## rhombohedral AgInPt3O8 in R3m, #160
MACE-MPA-0+D3(BJ) (machine-learned potential) results
elastic constant C44: 17.15 GPa
Poisson's ratio (Hill average): 0.383
longitudinal speed of sound in a polycrystal: 4.156 km/s
transverse speed of sound in a polycrystal: 1.810 km/s
elastic Debye temperature: 259.6 K

## tetragonal NiBi4 in P4/nbm, #125
MACE-MPA-0 (machine-learned potential) results
elastic constant C44: 3.29 GPa

## cubic LiPd2Sn in Fm-3m, #225
DFT (PBEsol) results
elastic constant C44: 64.09 GPa
Poisson's ratio (Hill average): 0.406

## trigonal MgCdZnSe3 in P3m1, #156
SevenNet-l3i5 (machine-learned potential) results
elastic constant C44: 14.63 GPa
Poisson's ratio (Hill average): 0.340
longitudinal speed of sound in a polycrystal: 3.927 km/s
transverse speed of sound in a polycrystal: 1.935 km/s
elastic Debye temperature: 216.0 K

## rhombohedral HfSiC2 in R3m, #160
DFT (PBE) results
elastic constant C44: -2.33 GPa

## tetragonal Mn2CuNiIn8 in P422, #89
MACE-MPA-0 (machine-learned potential) results
elastic constant C44: 24.72 GPa
Poisson's ratio (Hill average): 0.308
longitudinal speed of sound in a polycrystal: 3.390 km/s
transverse speed of sound in a polycrystal: 1.787 km/s
elastic Debye temperature: 217.9 K

## Sn2GeSi in P-4m2
DFT (PBEsol) results
elastic constant C44: 42.79 GPa
Poisson's ratio (Hill average): 0.248
Vickers hardness (empirical estimate): 5.163 GPa
longitudinal speed of sound in a polycrystal: 4.491 km/s
transverse speed of sound in a polycrystal: 2.599 km/s
elastic Debye temperature: 283.7 K

## ReMoO6 in P4mm
PET-OMAD-S (machine-learned potential) results
elastic constant C44: 67.31 GPa
Poisson's ratio (Hill average): 0.288
longitudinal speed of sound in a polycrystal: 7.941 km/s
transverse speed of sound in a polycrystal: 4.332 km/s
elastic Debye temperature: 605.7 K

## trigonal GaInAsSb in P3m1, #156
DFT (PBEsol) results
elastic constant C44: 21.97 GPa

## trigonal MgHg2SeTe2 in P3m1, #156, constrained to the MgCd2SeTe2 lattice
r2SCAN meta-GGA results
elastic constant C44: 11.92 GPa
Poisson's ratio (Hill average): 0.365
longitudinal speed of sound in a polycrystal: 3.078 km/s
transverse speed of sound in a polycrystal: 1.419 km/s
elastic Debye temperature: 149.3 K

## rhombohedral Mg3ZnO4 in R-3m, #166
rigid-ion Morse (force field) results
elastic constant C44: 100.4 GPa
Poisson's ratio (Hill average): 0.251
longitudinal speed of sound in a polycrystal: 8.355 km/s
transverse speed of sound in a polycrystal: 4.818 km/s
elastic Debye temperature: 754.4 K

## trigonal GaAlAsSb in P3m1, #156
PBE+D3 results
remark: doubtful
elastic constant C44: 26.16 GPa
Poisson's ratio (Hill average): 0.282
Vickers hardness (empirical estimate): 4.380 GPa
longitudinal speed of sound in a polycrystal: 4.559 km/s
transverse speed of sound in a polycrystal: 2.511 km/s
elastic Debye temperature: 279.6 K

## trigonal LiAgB2C2 in P-3m1, #164
SevenNet-l3i5 (machine-learned potential) results
remark: doubtful: it relaxed to a cell whose proportions differ from the given one's by over 8%
elastic constant C44: 1.81 GPa
Poisson's ratio (Hill average): 0.355

## Ba2HfTe4 in I4/mmm
PET-OMat-S (machine-learned potential) results
elastic constant C44: 11.35 GPa

## trigonal TlInN2 in P3m1, #156
PET-MAD-S 1.6 (machine-learned potential) results
elastic constant C44: 37.21 GPa

## tetragonal AlGaAs2 in P4/mmm, #123
SevenNet-l3i5 (machine-learned potential) results
elastic constant C44: 19.21 GPa
Poisson's ratio (Hill average): 0.346

## Cu3Au-type PdAu3
AM05 results
elastic constant C44: 48.48 GPa
Poisson's ratio (Hill average): 0.412
longitudinal speed of sound in a polycrystal: 3.563 km/s
transverse speed of sound in a polycrystal: 1.378 km/s
elastic Debye temperature: 183.7 K

## MgHgZn4S6 in R3m
PET-OMat-S (machine-learned potential) results
elastic constant C44: 22.97 GPa
Poisson's ratio (Hill average): 0.312
longitudinal speed of sound in a polycrystal: 4.735 km/s
transverse speed of sound in a polycrystal: 2.475 km/s
elastic Debye temperature: 295.5 K

## cubic perovskite YAlO3
DFT (PBEsol) results
elastic constant C44: 154.7 GPa

## cubic Ni in Fm-3m, #225
DFT (PBE) results
elastic constant C44: 131.8 GPa
largest spin moment on one atom: 0.656 μB
measured: C44 = 124.7 GPa (fcc), ordered moment = 0.62 μB (for Ni, neutron scattering)

## trigonal Zn2SeTe in P3m1, #156
PET-OMat-S (machine-learned potential) results
elastic constant C44: 18.79 GPa
Poisson's ratio (Hill average): 0.292
longitudinal speed of sound in a polycrystal: 3.816 km/s
transverse speed of sound in a polycrystal: 2.070 km/s
elastic Debye temperature: 230.4 K

## CoCuAl in P3m1
EAM (force field) results
remark: doubtful: it relaxed to a cell whose proportions differ from the given one's by over 8%
elastic constant C44: 25.59 GPa
Poisson's ratio (Hill average): 0.338
longitudinal speed of sound in a polycrystal: 4.414 km/s
transverse speed of sound in a polycrystal: 2.186 km/s
elastic Debye temperature: 309.8 K

## rhombohedral Mg2SbBr in R3m, #160
DFT-LDA results
remark: doubtful
elastic constant C44: 8.96 GPa
Poisson's ratio (Hill average): 0.378

## rhombohedral ZnPbCl6 in R-3, #148
MACE-MPA-0 (machine-learned potential) results
elastic constant C44: 13.83 GPa
Poisson's ratio (Hill average): 0.244
longitudinal speed of sound in a polycrystal: 3.005 km/s
transverse speed of sound in a polycrystal: 1.748 km/s
elastic Debye temperature: 194.4 K